Calculated properties

CaCo2B2 [I4/mmm] was studied in r2SCAN meta-GGA, where its ρ equals 4.82 g/cm3, its cohesive energy of the solid equals 5.13 eV/atom and its N(E$_F$) equals 0.158 per eV per atom.
Within r²SCAN+rVV10 with independent particles and HSE06's gap, at 589 nm, LiPbF$_3$ [P6$_3$] (gap: HSE06, wavelength: 589, thickness: 500) is found to have a sub-direct-gap refractive index n(589 nm) of 1.80 and an optical birefringence at λ = 589 nm (provided ħω is below the direct bandgap) of 0.021.
Within DFT (PBE), half-Heusler YPdBi is found to have a magnetic moment of 0.00 Bohr magnetons per atom.
K$_3$CuFe$_2$O$_5$ [P1] was studied in r²SCAN+rVV10, where its formation energy equals -1.56 eV/atom.
RhAl$_2$ [Pnma] was studied in r2SCAN meta-GGA, where its atomic volume equals 14.5 Å³/atom.
B2 GdAg was studied in DFT (PBE), where its atomic volume equals 25.1 Å³/atom. As measured, it has a volume of 24.51 Å³/atom (diffraction).
KCuMn$_3$Se$_4$ [Cmme] was studied in r2SCAN meta-GGA, where its atomic volume equals 26.4 Å³/atom.
Within r2SCAN meta-GGA, hexagonal close-packed Mg is found to have a formation energy of 0.00 eV/atom.
AgBaYSe$_3$ [Cmcm] was studied in r2SCAN meta-GGA, where its magnetic moment equals 0.00 Bohr magnetons per atom.
Within PBEsol+DMFT at 600 K, paramagnetic, BeMnCl4 [I-4] (double counting: following, kelvin: 600) is found to have a DMFT band gap in the paramagnetic phase of 5.9 eV, a maximum single-axis long-lived local moment of the paramagnetic phase from DMFT of 4.9 μB and a largest DMFT instantaneous on-site magnetic moment (z component) of 4.87 μB.
Within r²SCAN+U, FeCrF6 [P21/c] is found to have a magnetic moment of 0.00 Bohr magnetons per atom.
RbNaBeF4 [P3] was studied in r2SCAN meta-GGA, where its r2SCAN high-frequency relative permittivity equals 1.91.
Li$_3$CrO$_4$Cl [P4/nmm] was studied in r2SCAN meta-GGA, where its magnetic moment equals 0.00 Bohr magnetons per atom.
Ra$_2$TeF$_2$ [I4/mmm] was studied in r²SCANh, where its atomic volume equals 29.1 Å³/atom.
Te$_2$IBr [C2/m] was studied in r²SCAN+D4, where its magnetic moment equals 0.00 Bohr magnetons per atom.
Within r²SCAN+rVV10, Cd$_2$SnSe$_4$ [Imma] is found to have an atomic volume of 26.4 Å³/atom.
Ir$_2$Se$_2$BrCl [Pmc2$_1$] was studied in r²SCAN+rVV10, where its magnetic moment equals 0.00 Bohr magnetons per atom.
beta-TaON was studied in r²SCAN+rVV10, where its atomic volume equals 10.6 Å³/atom. As measured, TaON (P21/c) has a volume of 10.76 Å³/atom (diffraction).
Ba$_2$CeSbO$_6$ [C2/m] was studied in HSE06 hybrid DFT, where its theoretical lowest direct bandgap equals 3.21 eV.
Ba$_2$CoO$_3$Br [P4/nmm] was studied in a learned potential, harmonic, on a structure that the potential relaxed and DFT didn't, where its wavenumber of the lowest-lying q = 0 optical phonon computed with an ML potential (negative for an unstable mode) equals 38 cm-1, its highest zone-centre mode wavenumber from an ML force field neglecting LO/TO splitting equals 650 cm-1, its lowest phonon frequency at cell-doubling wavevectors from a machine-learning potential (negative if imaginary) equals 23 cm-1, its wavenumber of the largest imaginary mode from a machine-learned force field (written as negative, 0 if absent) equals 0 cm-1, its phonon ω$_{max}$ (MLIP) equals 650 cm-1 and its average phonon frequency from a machine-learning interatomic potential equals 225 cm-1.
Within r²SCAN+rVV10, Na$_2$Ni$_5$Co$_2$O$_{14}$ [C2] is found to have a modulus of rigidity (G) of 37 GPa and a Young's modulus of 96 GPa.
Within r2SCAN meta-GGA, HfTaN$_2$ [P6$_3$/mmc] is found to have a K$_0$ of 316 GPa.
Within r²SCAN+rVV10, Sb2S3 [Cm] is found to have a ρ of 4.29 g/cm3, an energy above the convex hull of competing phases of 35 meV per atom and a cohesive energy of the solid of 3.25 eV/atom. In the lab, Sb2S3 (Pnma) shows a cohesive energy of 3.12 eV per atom (heats of formation). In the lab, Sb2S3 (black, Pnma) shows a density of 4.6 g/cm³ (298 K).
ZnBe$_3$ReN$_5$ [Cc] was studied in r²SCAN+rVV10, where its formation energy equals -0.64 eV/atom.